Computed values

* Sn2C3Si3 (Amm2): revTPSS volume 15.0 Å³/atom
* orthorhombic LaAuSbBi (Pmm2, orthorhombic), -3% strain applied along the [001] axis: PET-OMAD-S (machine-learned potential) volume 25.9 Å³/atom
* orthorhombic Mn4Fe3Al (Immm, orthorhombic): DFT-PBEsol (remark: doubtful) volume 10.9 Å³/atom
* cubic KSnTa2O6 (Fm-3m, cubic): DFT-r2SCAN volume 13.0 Å³/atom
* orthorhombic NbCoNiCu (Pmmm, orthorhombic): DFT-r2SCAN volume 12.3 Å³/atom
* rhombohedral InCdSb (R3m, rhombohedral): PET-OMAD-S (machine-learned potential) volume 27.0 Å³/atom
* orthorhombic CO2 (Pbcn, orthorhombic), at 4.5 GPa: rVV10 volume 11.4 Å³/atom; vs lab value: CO2 (Pa-3) at ambient pressure: volume = 14.82 Å³/atom (150 K, diffraction)
* tetragonal HfCoGa5 (P4/mmm, tetragonal): HISS volume 15.5 Å³/atom
* trigonal LaLuSc2Se6 (P3m1, trigonal): DFT-PBEsol volume 24.6 Å³/atom
* rhombohedral TiNb3CN3 (R3m, rhombohedral), (10-10) in-plane biaxial strain of -4.5%: DFT-PBEsol volume 9.8 Å³/atom
* monoclinic TaNb2Mo8 (C2/m, monoclinic), (001) in-plane biaxial strain of -1%: PET-OMat-S (machine-learned potential) volume 16.3 Å³/atom
* orthorhombic ScBiO4 (Cmmm, orthorhombic), at 4 GPa: DFT-r2SCAN volume 12.6 Å³/atom
* rhombohedral Mn2Pd4InAs (R-3m, rhombohedral): DFT-r2SCAN volume 15.7 Å³/atom
* double perovskite Sr2AlNbO6: DFT (LDA) volume 11.4 Å³/atom
* beta-W, -1.5% strain applied along the [110] axis: spline MEAM (force field) volume 15.9 Å³/atom; vs lab value: unstrained W (Pm-3n): volume = 16.42 Å³/atom (diffraction)
* hexagonal Hf6NiBi2 (P-62m, hexagonal): HSEsol volume 20.8 Å³/atom